{"compound": "C16H8N2", "space_group": "P-1", "system": "pressure: 2 GPa", "method": "EV93", "average electron effective mass [m_0]": 2.06}
{"compound": "cesium manganese bromide (CsMnBr3)", "space_group": "Pm-3m", "method": "GAM", "average electron effective mass [m_0]": 0.85}
{"compound": "CrAs3Se6S2", "space_group": "C2/m", "method": "r2SCAN+rVV10", "avg. NN distance at the As site (6 neighbors) [Å]": 2.554}
{"compound": "Hf1 Mn2 Ni9", "space_group": "I4/mmm", "system": "ordered, space group I4/mmm, 67% unlike pairs", "method": "r2SCAN+rVV10", "remark": "doubtful: it includes the strain energy of another functional's geometry", "relative energy vs. P4/mmm ordering [meV/atom]": 14.46}
{"compound": "Bi1 Cu1 In1 Ni3", "space_group": "P-6m2", "method": "DFT (LDA)", "ΔEf [eV/atom]": 0.13}
{"compound": "Ca6 S1 Se3 Te2", "space_group": "C2/m", "method": "DFT (r2SCAN)", "remark": "doubtful: two programs disagree under PBEsol", "computed bandgap energy [eV]": 2.07}
{"compound": "Au2 Nb1", "space_group": "P6/mmm", "system": "-4.5% equibiaxial strain in (11-20)", "experiment": "unstrained Au2 Nb1 (P6/mmm): a = 4.61, c = 2.72 Å (diffraction)", "method": "DFT (r2SCAN)", "unit-cell edge length a [Å]": 4.548, "lattice parameter c [Å]": 2.624, "crystallographic density Dx [g cm⁻³]": 16.55, "⟨dNN⟩ [Å]": 2.624, "minimum first-shell coordination distance d_min of Au [Å]": 2.624, "longest Au–neighbour distance in the first coordination sphere [Å]": 3.046}
{"compound": "C4 Hf1 Mo1 Nb2", "space_group": "C2/m", "system": "+1.5% uniaxial deformation along [001]", "method": "M06-SX", "computed bandgap energy [eV]": 0.00}
{"compound": "C12H6N2O2S2", "space_group": "P21/c", "method": "GW (G0W0@r2SCAN)", "computed lowest direct bandgap [eV]": 2.538}
{"compound": "Al6Se5S", "space_group": "P3m1", "system": "at 2 GPa", "method": "HSE06+D3", "ΔV/V0 [%]": -6.834}
{"compound": "Ag6 Cd1 Ga1", "space_group": "P4/mmm", "method": "hybrid DFT (HSE06)", "atomic volume [Å^3/atom]": 17.8}
{"compound": "Au2 H1 P1 Se4", "space_group": "P1", "method": "DFT (r2SCAN)", "crystallographic density Dx [g cm⁻³]": 6.023, "⟨dNN⟩ [Å]": 2.089, "unit-cell edge length a [Å]": 6.285, "length of lattice vector b [Å]": 6.337, "lattice parameter c [Å]": 6.585, "avg. NN distance at the Au site (4 neighbors) [Å]": 2.859}
{"compound": "Pd1 Pt1 Si2", "space_group": "P4/mmm", "method": "DFT (LDA)", "DOS near EF (about ±0.2 eV) [states/eV per atom]": 0.361, "mean carrier speed at the Fermi energy [10⁵ m/s]": 8.702}
{"compound": "ordered Ba0.25Sr0.75Se0.25Te0.75", "space_group": "Amm2", "system": "+2% equibiaxial strain in (010)", "method": "PET-OMAD-S (machine-learned potential)", "atomic volume [Å^3/atom]": 37.1}
{"compound": "Fe2 Ti1 Zn1", "space_group": "P4/mmm", "method": "DFT-PBEsol", "remark": "doubtful", "min. optical phonon freq. at Γ (imag. as negative) [1/cm]": 168.7}
{"compound": "manganese(II) oxide (MnO)", "space_group": "Cm", "experiment": "MnO (rocksalt with rhombohedral distortion below the Neel temperature, Fm-3m): ordered moment 4.892 μB (for Mn)", "method": "PBEsol+SOC", "largest single-site spin moment (m_max) [μ_B]": 4.137, "maximum absolute local orbital moment [μ_B]": 0.001}
{"compound": "Pt4 Sn1 U1", "space_group": "F-43m", "method": "hybrid DFT (HSE06)", "atomic volume [Å^3/atom]": 18.2}
{"compound": "Mn3Pt12Cu", "space_group": "P4/mmm", "method": "SevenNet-0 (machine-learned potential)", "ΔEf [eV/atom]": -0.27}
{"compound": "As1 Ga2 In5 Sb6", "space_group": "R3m", "method": "DFT-PBEsol", "ΔEf [eV/atom]": -0.09}
{"compound": "Rh2Pt7", "space_group": "Fmmm", "system": "on the lattice of Co2Pt7", "method": "DFT (r2SCAN)", "elastic-constant Debye temperature TD [K]": 290.1}
{"compound": "Ni3 Pb4 Pt2", "space_group": "P3m1", "system": "-1.5% equibiaxial strain in (0001)", "method": "hybrid DFT (HSE06)", "DOS near EF (about ±0.2 eV) [states/eV per atom]": 0.370, "strain energy [meV/atom]": 5.968, "average of the two in-plane principal stresses (tension taken as positive) [GPa]": -3.447}
{"compound": "Mg1 Na2 S4 Sn1", "space_group": "P-42m", "method": "GW (G0W0@r2SCAN)", "computed bandgap energy [eV]": 3.53}
{"compound": "Hf4Fe4Co2Rh2AlIn3", "space_group": "Fmm2", "method": "hybrid DFT (HSE06)", "atomic volume [Å^3/atom]": 14.9}
{"compound": "Co1 Mo1 Ti1 W1", "space_group": "Imm2", "system": "in the unit cell of TiNbMoCo", "method": "DFT-PBEsol", "magnetization M [μB per atom]": 0.25}
{"compound": "Ga1 In5 Sb6", "space_group": "C222", "method": "DFT (r2SCAN)", "unit-cell edge length a [Å]": 6.487, "length of lattice vector b [Å]": 19.45, "lattice parameter c [Å]": 6.488, "crystallographic density Dx [g cm⁻³]": 5.575, "⟨dNN⟩ [Å]": 2.771}
{"compound": "Cr1 Mn1 Mo2", "space_group": "Fm-3m", "method": "SOGGA11", "computed bandgap energy [eV]": 0.00}
{"compound": "Ge5 Nb2 Si1 Ta1", "space_group": "C2", "system": "-1.2% equibiaxial strain in (001)", "method": "PBEsol+DMFT", "maximum dynamically screened moment of a d shell in the paramagnetic state [μ_B]": 0.072, "largest instantaneous d-shell magnetic moment [μ_B]": 1.722, "ratio of the quasiparticle effective mass to the band mass": 1.047}
{"compound": "ordered PbMgS0.5Se1.5", "space_group": "P4mm", "system": "pressure: 3 GPa", "method": "DFT (r2SCAN)", "atomic volume [Å^3/atom]": 23.5}
{"compound": "Au1 Pd3 Y2", "space_group": "P4mm", "method": "hybrid DFT (HSE06)", "ΔEf [eV/atom]": -0.96}
{"compound": "Al3 Cr1 Hg2 O8", "space_group": "R-3m", "method": "PBEsol+U", "largest single-site spin moment (m_max) [μ_B]": 2.739}
{"compound": "ordered Mg0.2Hg0.8S0.8Te0.2", "space_group": "I-4m2", "method": "MACE-MPA-0 (machine-learned potential)", "incompressibility [GPa]": 45}
{"compound": "Hf1 Mo1 Pd1 Ti1", "space_group": "P4mm", "system": "+3.6% biaxial strain parallel to (001), zero out-of-plane strain", "method": "hybrid DFT (HSE06)", "computed bandgap energy [eV]": 0.00}